DFT results

formula	space group	theory	result	experiment
orthorhombic BaMg$_2$Sn	Cmcm, orthorhombic	DFT (r2SCAN)	density 3.90 g/cm³; energy above competing phases 77 meV/atom; cohesive energy 2.63 eV/atom; states at Fermi level 0.31 per eV per atom	-
AlPO4	C2/m	DFT (r2SCAN)	volume 9.7 Å³/atom	AlPO4 (P3221): volume = 12.88 Å³/atom (298 K, diffraction)